Calculated properties

1. NiAl2O4 in Fd-3m, -0.75% uniaxial strain along [110]: DFT-PBEsol maximum site-projected spin moment 1.561 Bohr magnetons, strain energy Es 0.272 meV atom⁻¹, tension-positive uniaxial stress -1.139 GPa
2. NiMn in No. 123, -0.75% uniaxial strain along [001]: DFT-PBEsol maximum site-projected spin moment 2.689 Bohr magnetons, strain energy Es 0.336 meV atom⁻¹, tension-positive uniaxial stress -1.399 GPa
3. Mn5AgF12 in No. 65: DFT (r2SCAN) maximum site-projected spin moment 4.620 Bohr magnetons
4. ZnCrAlO4 in No. 74: DFT (r2SCAN) maximum site-projected spin moment 2.870 Bohr magnetons
5. Cs2NiO2 in I4/mmm: DFT-PBE maximum site-projected spin moment 1.140 Bohr magnetons
6. MgCoO2 in No. 166: LDA+U maximum site-projected spin moment 2.617 Bohr magnetons
7. HfTi2VO8 in No. 6: DFT (LDA) maximum site-projected spin moment 0.937 Bohr magnetons
8. MgMnO3 in No. 221: DFT-PBEsol maximum site-projected spin moment 2.548 Bohr magnetons [measured: MgMnO3 (R-3): ordered moment 2.527 μB (for Mn, 3 K, powder neutron diffraction)]
9. HfNbTi2O8 in No. 65: hybrid DFT (HSE06) maximum site-projected spin moment 0.329 Bohr magnetons
10. Mn2AlAs3 in P-6m2, at 3 GPa: DFT-PBEsol maximum site-projected spin moment 2.683 Bohr magnetons
11. NiRh2F8 in No. 14: DFT (r2SCAN) maximum site-projected spin moment 1.750 Bohr magnetons
12. cesium hexachlororhenate (Cs2ReCl6) in No. 225: DFT-PBE maximum site-projected spin moment 2.477 Bohr magnetons
13. YCrO3 in R-3c, -1.5% biaxial strain in the (0001) plane, other dimensions held: DFT (r2SCAN) maximum site-projected spin moment 2.735 Bohr magnetons [measured: unstrained YCrO3 (orthorhombic perovskite, Pnma): ordered moment 2.45 μB (for Cr, 12 K, neutron powder diffraction)]
14. La2FeAlO6 in No. 123, at 12 GPa: DFT-PBE (remark: doubtful) maximum site-projected spin moment 2.021 Bohr magnetons
15. Ag3MnO3 in No. 136: PBE+U maximum site-projected spin moment 3.820 Bohr magnetons
16. Ag3Fe3CrO8 in No. 12: DFT (r2SCAN) maximum site-projected spin moment 3.980 Bohr magnetons
17. Bi2RuFeO6 in No. 146, +1% biaxial strain in the (0001) plane: DFT-PBEsol maximum site-projected spin moment 3.604 Bohr magnetons, strain energy Es 1.712 meV atom⁻¹, mean in-plane normal stress in the tension-positive convention 2.440 GPa
18. Gd2Co2Pb in No. 127: PBE+U maximum site-projected spin moment 7.000 Bohr magnetons
19. SrMn2O5 in No. 5: DFT (r2SCAN) maximum site-projected spin moment 3.000 Bohr magnetons
20. ZrVS4 in No. 164: DFT (r2SCAN) maximum site-projected spin moment 1.167 Bohr magnetons
21. Rb2V3O8 in No. 100: PBE+U maximum site-projected spin moment 1.020 Bohr magnetons
22. La2NiO4 in No. 64: DFT (r2SCAN) maximum site-projected spin moment 1.560 Bohr magnetons [measured: ordered moment 1.7 μB (for Ni, roughly, by neutron diffraction)]
23. sodium nickel oxide (NaNiO2) in No. 14, +1% biaxial strain in the (001) plane: AM05 maximum site-projected spin moment 0.704 Bohr magnetons [measured: unstrained NaNiO2 (monoclinic Jahn-Teller distorted layered structure, C2/m): ordered moment 1 μB (powder, for Ni, neutron diffraction)]
24. AgNiTi2F11 in No. 12: PBE+U maximum site-projected spin moment 1.860 Bohr magnetons
25. PrBiTe2Cl2 in No. 99: HSE03 maximum site-projected spin moment 1.910 Bohr magnetons
26. CaCr2B2O7 in R-3c: PBE+U maximum site-projected spin moment 2.830 Bohr magnetons
27. Ca4MnFe8O17 in No. 5: DFT (r2SCAN) maximum site-projected spin moment 4.280 Bohr magnetons
28. Bi2RuAlO6 in No. 225: DFT (r2SCAN) (remark: doubtful) maximum site-projected spin moment 0.858 Bohr magnetons
29. Cr3Ni9Al4 in P4/mmm: DFT-PBE maximum site-projected spin moment 2.640 Bohr magnetons
30. sodium ferrite (NaFeO2) in No. 12: hybrid DFT (HSE06) maximum site-projected spin moment 4.190 Bohr magnetons [measured: NaFeO2 (β, Pna21): ordered moment 4.2 μB (for Fe, 290 K)]
31. BaFeSi in P21/c: DFT-PBE maximum site-projected spin moment 1.830 Bohr magnetons
32. Ba2FeAlO5 in No. 74: DFT (r2SCAN) maximum site-projected spin moment 4.020 Bohr magnetons